Simulation summary

SnSe, two-dimensional crystal, constrained to the GeSe lattice by PBEsol (remark: without LO-TO splitting) => highest Γ-point phonon frequency 190 1/cm
Ga₂AlN₃ (R3) by HSE06 => calculated minimum direct band gap 3.925 eV; vs experimental value: Ga2AlN3 (alloy, P63mc): band gap 4.09 eV (film, photoluminescence peak)
TiGe (P6₃/mmc) by PET-MAD-S 1.6 (machine-learned potential) => volume per atom 21.8 A^3/atom
Ba₂SrTi₃O₉ (P4mm), biaxially strained by +1.2% in the (001) plane by PET-OMAD-S (machine-learned potential) => energy relative to the unstrained structure 3.354 meV/atom, avg. in-plane stress (+ = tension) 3.523 GPa
ordered W₀.₅Mo₀.₅S₀.₇₅Se₁.₂₅ (Cm), biaxially strained by +1% in the (100) plane by r2SCAN+D3(BJ) => directional harmonic mean hole mass ⟨1/m_h*⟩⁻¹ 0.772 mₑ, energy relative to the unstrained structure 2.916 meV/atom, avg. in-plane stress (+ = tension) 2.477 GPa
MnSe₂ (Pa3̄) by LDA => density of states within about 0.4 eV of the Fermi energy 0.810 states/eV per atom, spin polarisation in the vicinity of the Fermi level -87.23 %, largest atomic spin magnetic moment 1.083 μB; vs experimental value: MnSe2 (cubic, Pa-3): ordered moment 5 μB (for Mn, 4.2 K)
InBSb₂ (P3m1) by LDA => lowest Γ-point phonon frequency excluding acoustic modes (imaginary reported as negative) 33.57 1/cm
TaVN2 (Pmm2) by MACE-MPA-0 (machine-learned potential) (remark: without LO-TO splitting) => highest Γ-point phonon frequency 499 1/cm
InSb (P4/mmm) by PET-OMat-S (machine-learned potential) => ΔE_f 0.07 eV atom⁻¹; vs experimental value: InSb (F-43m): formation enthalpy -30.5 kJ/mol
Pd₅CaSe (P4/mmm) by PBEsol => volume per atom 16.6 A^3/atom
Pb₃ZrHfSnO₉ (Pm) by PBEsol => minimum distance from Hf to its nearest neighbors 1.990 Å, distance from hafnium to the furthest atom in its first coordination sphere 2.180 Å
Zn₂MnFeF₁₀ (P2₁/c) by PBE+U => largest atomic spin magnetic moment 4.430 μB
YSc₃AlN₅ (Cm) by MS2 => ΔE_f -1.75 eV atom⁻¹
InGaSbAs (Pmm2) by PBE => a 4.360 Å, b-axis length 4.392 Å, unit-cell parameter c 6.234 Å, density 5.303 g/cm³, mean distance to the closest neighbouring atom 2.627 Å
Pb5Hf4ZrO15 (Cmm2), +1% biaxial strain in the (001) plane by PBE => energy relative to the unstrained structure 1.947 meV/atom, avg. in-plane stress (+ = tension) 2.131 GPa
Al8Te2Se3S3 (Cm) by r2SCAN+D3(BJ) => electron band mass 0.48 mₑ
ordered W₀.₇₅Mo₀.₂₅Se₂ (Pmm2), uniaxial [010] strain of +1.2% by GFN1-xTB (tight binding) => electron band mass 0.70 mₑ
Ga₂AlP₂Sb (P3m1) by PBEsol (remark: without LO-TO splitting) => highest Γ-point phonon frequency 402 1/cm
Sc₃YGa₂N₆ (Cm) by MACE-MPA-0 (machine-learned potential) => VRH shear modulus G 43.69 GPa, Hill Young's modulus E_H 116.0 GPa, Poisson's ratio (Voigt–Reuss–Hill average) 0.328, polycrystalline longitudinal elastic wave velocity v_l 6.180 km/s, v_t (polycrystal) 3.130 km/s, elastic-constant Debye temperature T_D 434.7 K
corundum-type V₂O₃, uniaxial [11̄00] strain of -1% by PBE => unit-cell parameter c 14.21 Å, density 5.070 g/cm³, mean distance to the closest neighbouring atom 1.968 Å, minimum distance from O to its nearest neighbors 1.967 Å, distance from oxygen to the furthest atom in its first coordination sphere 2.049 Å, average transverse strain 0.321 %; vs experimental value: unstrained V2O3 (R-3c): density 4.85 g/cm³; unstrained V2O3 (corundum, R-3c): a = 4.952, c = 14.005 Å (298 K)
anatase TiO₂ by r²SCAN (remark: doubtful: it includes the strain energy of another functional's geometry) => ΔE_f -3.37 eV atom⁻¹; vs experimental value: formation enthalpy -224.6 kcal/mol, or -3.247 eV/atom (anatase, 298 K)
Zn₃Ge₃P₄Br₄ (Imm2) by PBE => density of states within about 0.4 eV of the Fermi energy 0.293 states/eV per atom
hcp Re, biaxially strained by +1.5% in the (0001) plane by r²SCAN => density of states within about 0.2 eV of the Fermi energy 0.829 states/eV per atom, energy relative to the unstrained structure 15.14 meV/atom, avg. in-plane stress (+ = tension) 10.21 GPa
Ta3NbS7Se (P3m1) by r²SCAN => calculated band-gap energy 0.00 eV